Computed values

formula & space group & case & method & remark & result & experiment \\
\hline
ZrPt2S2Te4 & P3m1 & +1.5% biaxial strain in the (0001) plane & HSE & - & density of states within about 0.2 eV of the Fermi energy 0.291 states/eV per atom & - \\
BaPt$_2$B$_2$C & I4/mmm & - & HSE & - & density of states within about 0.2 eV of the Fermi energy 0.125 states/eV per atom & - \\
LaAg$_3$Si$_2$ & Cmmm & keeping the LaAg$_3$Al$_2$ lattice & LAK & - & density of states within about 0.2 eV of the Fermi energy 0.368 states/eV per atom & - \\
C40 TaSi2 & P6422 & - & GGA-PBEsol & - & density of states within about 0.2 eV of the Fermi energy 0.364 states/eV per atom & - \\
Rb$_2$NaCaF$_6$ & Fm-3m & - & GGA-PBEsol & doubtful: the average over energy may be far from the value at the Fermi level itself, and can even change the other way & density of states within about 0.2 eV of the Fermi energy 2.046 states/eV per atom & - \\
Zr$_2$PtAl$_3$ & P3m1 & keeping the Ti$_2$PtAl$_3$ lattice & GGA-PBEsol & - & density of states within about 0.2 eV of the Fermi energy 0.766 states/eV per atom & - \\
ScFeO$_3$ & Amm2 & - & AM05 & not the ground state & density of states within about 0.2 eV of the Fermi energy 0.356 states/eV per atom; spin polarization near the Fermi level -42.63 %; highest spin magnetic moment among all atomic sites 3.732 Bohr magnetons & ScFeO3 (R3c): ordered moment = 3.71 μB (for Fe, roughly, at 5 K) \\
Rh$_2$PdZn$_3$ & P4/mmm & (100)-plane biaxial strain: -0.5% & GGA-PBEsol & - & density of states within about 0.2 eV of the Fermi energy 0.410 states/eV per atom; strain energy E$_s$ 0.395 meV per atom; average in-plane stress (tensile positive) -1.006 GPa & - \\
CaIrNiSi$_2$ & I-4m2 & - & PBEsol+SOC & - & density of states within about 0.2 eV of the Fermi energy 0.546 states/eV per atom & - \\
Zr$_2$AgGa & P4/mmm & - & HSE & - & density of states within about 0.2 eV of the Fermi energy 0.628 states/eV per atom; Fermi velocity averaged over the Fermi surface 4.451 10⁵ m/s & - \\
TaCo$_2$B$_2$ & I4/mmm & (110) in-plane biaxial strain of -2.25%, no out-of-plane cell relaxation & AM05 & - & density of states within about 0.2 eV of the Fermi energy 0.553 states/eV per atom; strain energy E$_s$ 25.53 meV per atom; average in-plane stress (tensile positive) -20.35 GPa & - \\
AgCuCdPbSe$_4$ & I-4 & - & r2SCAN+SOC & - & density of states within about 0.2 eV of the Fermi energy 0.184 states/eV per atom & - \\
ordered Zr$_{0.25}$Ti$_{0.75}$C & Pm-3m & - & r²SCAN & - & density of states within about 0.2 eV of the Fermi energy 0.119 states/eV per atom & - \\
Zn$_5$Ag & P4/mmm & keeping the Au$_5$Ag lattice & optB88-vdW & - & density of states within about 0.2 eV of the Fermi energy 0.342 states/eV per atom & - \\
B2 FeSi & - & (110) in-plane biaxial strain of +2%, no out-of-plane cell relaxation & TM & doubtful: the average over energy may be far from the value at the Fermi level itself, and can even change the other way & density of states within about 0.2 eV of the Fermi energy 0.303 states/eV per atom & - \\
Pd$_2$Cu$_2$InSn & I4mm & (110)-plane biaxial strain: +1.6% & vdW-DF-cx & - & density of states within about 0.2 eV of the Fermi energy 0.388 states/eV per atom & - \\
PbCdSn$_2$Sb$_4$ & I-4 & - & HSE & - & density of states within about 0.2 eV of the Fermi energy 0.175 states/eV per atom & - \\
Ba$_2$CuZn & R3m & - & rev-vdW-DF2 & - & density of states within about 0.2 eV of the Fermi energy 0.836 states/eV per atom; Fermi velocity averaged over the Fermi surface 3.960 10⁵ m/s & - \\
NbO & Pm-3m & under an applied pressure of 2.5 GPa & GGA-PBEsol & - & density of states within about 0.2 eV of the Fermi energy 0.374 states/eV per atom; isotropically averaged Drude plasma energy 5.633 eV; directionally averaged resistivity–mean free path product 9.918 10⁻¹⁶ Ω m² & - \\
Ti4SiCN2 & Pmm2 & - & HSE & - & density of states within about 0.2 eV of the Fermi energy 0.247 states/eV per atom & - \\
Ca$_2$Pd$_2$In & Immm & keeping the Ca$_2$Pd$_2$Ag lattice & SCAN+rVV10 & - & density of states within about 0.2 eV of the Fermi energy 0.522 states/eV per atom & - \\
La$_2$AgIn$_3$ & P3m1 & under an applied pressure of 3 GPa & AM05 & - & density of states within about 0.2 eV of the Fermi energy 0.439 states/eV per atom & - \\
BaCaGa & I4mm & - & rMS-RPBEl & - & density of states within about 0.2 eV of the Fermi energy 0.804 states/eV per atom; Fermi velocity averaged over the Fermi surface 3.766 10⁵ m/s & - \\
TiNb$_2$Mo$_3$ & P4/mmm & - & HISS & - & density of states within about 0.2 eV of the Fermi energy 0.905 states/eV per atom & - \\
AgInGa2 & Pmm2 & - & optB88-vdW & doubtful & density of states within about 0.2 eV of the Fermi energy 0.437 states/eV per atom; Fermi velocity averaged over the Fermi surface 8.813 10⁵ m/s & - \\
LaRu$_2$SiAs & I4mm & - & GGA-PBEsol & - & density of states within about 0.2 eV of the Fermi energy 0.451 states/eV per atom; isotropic shear modulus μ (Hill approximation) 85.76 GPa; Hill Young's modulus E$_H$ 213.8 GPa; C11 270.8 GPa; C12 117.2 GPa; C13 83.78 GPa & - \\
HfVAl & P4/nmm & keeping the HfVGa lattice & r²SCAN & - & density of states within about 0.2 eV of the Fermi energy 0.826 states/eV per atom; isotropically averaged Drude plasma energy 4.399 eV; free-carrier plasma energy in the ab plane 4.781 eV; ħω_p,c 3.512 eV; directionally averaged resistivity–mean free path product 10.15 10⁻¹⁶ Ω m²; basal-plane resistivity scaling figure of merit (ρ$_{0λ}$) 8.461 10⁻¹⁶ Ω m² & - \\
CoNi$_2$Al & R-3m & - & GGA-PBEsol & - & density of states within about 0.2 eV of the Fermi energy 0.947 states/eV per atom; Fermi velocity averaged over the Fermi surface 2.955 10⁵ m/s; spin polarization near the Fermi level -43.16 %; isotropic shear modulus μ (Hill approximation) 84.56 GPa; Hill Young's modulus E$_H$ 220.6 GPa; C11 307.1 GPa & - \\
hexagonal Pd2Ge & P-62m & -3% biaxial strain in the (0001) plane & HSE12s & - & density of states within about 0.2 eV of the Fermi energy 0.170 states/eV per atom; strain energy E$_s$ 14.35 meV per atom; average in-plane stress (tensile positive) -4.980 GPa & - \\
HfPd$_5$Zn & P4/mmm & keeping the NbPd$_5$Zn lattice & TPSS & - & density of states within about 0.2 eV of the Fermi energy 0.515 states/eV per atom & - \\
Hf$_3$VP$_4$ & P3m1 & keeping the Hf$_3$TiP$_4$ lattice & TM & - & density of states within about 0.2 eV of the Fermi energy 0.490 states/eV per atom; spin polarization near the Fermi level 43.49 %; highest spin magnetic moment among all atomic sites 0.933 Bohr magnetons & - \\
LaAuSn & P6$_3$mc & - & vdW-DF & doubtful: the average over energy may be far from the value at the Fermi level itself, and can even change the other way & density of states within about 0.2 eV of the Fermi energy 0.269 states/eV per atom & - \\